Calculated properties

With r²SCANh, we obtain for Ag2BeGeSe4 (I-4) an E_form of -0.45 eV per atom.
With r2SCAN, we obtain for Rh3Te2 (Cmcm) an E_form of -0.29 eV per atom.
Calculations on Ti3SiO (Cmcm) with r2SCAN yield an E_form of -1.60 eV per atom.
Calculations on FeGa2Se4 (P-42m) with r2SCAN yield an E_form of -0.62 eV per atom.
With r2SCAN, we obtain for Fe4GaAl3 (I4/mmm) an E_form of -0.15 eV per atom.
With r2SCAN, we obtain for Ba4Nb2O9 (P63/m) an E_form of -3.15 eV per atom.
Calculations on Sr3ZnIn (P21/m) with r2SCAN yield an E_form of -0.27 eV per atom.
With r2SCAN, we obtain for Hf4ZrC4 (P-1) an E_form of -1.00 eV per atom.
Calculations on CaAuSn (Imm2) with r2SCAN yield an E_form of -0.80 eV per atom.
With r2SCAN, we obtain for AgCuZnSiTe4 (I-4) an E_form of -0.24 eV per atom.
Calculations on LiNbO3-type zinc tin trioxide with HSE06 yield an E_form of -1.59 eV per atom.
Calculations on Li11ZrAs5 (Cm) with r2SCAN yield an E_form of -0.86 eV per atom.
With r²SCAN+rVV10, we obtain for Cu2In2TeS3 (C2) an E_form of -0.53 eV per atom.
Calculations on MgCN2 (R-3m) with rev-vdW-DF2 yield an E_form of -0.72 eV per atom. In experiments on MgCN2 (R-3m), the formation enthalpy is -61 kcal/mol (298 K).
With r²SCAN+rVV10, we obtain for Pb3SnTe4 (Cmmm) an E_form of -0.43 eV per atom.
Calculations on CdSe2O5 (C2/c) with r2SCAN yield an E_form of -0.97 eV per atom. When CdSe2O5 (phase not stated) is measured, the formation enthalpy is -828 kJ/mol (298.15 K).
With r2SCAN, we obtain for Er3B5O12 (Pmna) an E_form of -3.21 eV per atom.
Calculations on corundum-type Mg4Nb2O9 with r²SCAN+rVV10 yield an E_form of -3.07 eV per atom. Experiment gives Mg4Nb2O9 (P-3c1) a formation enthalpy of -4424 kJ/mol (powder, DSC heat of reaction of MgO with Nb2O5).
With r²SCAN+rVV10, we obtain for Cu2MgSnTe4 (I-42m) an E_form of -0.36 eV per atom.
Calculations on K3Au3Sb2 (R-3m) with r2SCAN yield an E_form of -0.55 eV per atom.
With r2SCAN, we obtain for Ba2Zn7F18 (P-1) an E_form of -2.97 eV per atom.
With r²SCAN+rVV10, we obtain for Cd4Te3S (P3m1) an E_form of -0.55 eV per atom.
Calculations on Bi3SbSe6 (R3m) with r²SCAN+rVV10 yield an E_form of -0.39 eV per atom.
With r²SCAN+rVV10, we obtain for CeTe2I2 (C2/m) an E_form of -1.10 eV per atom.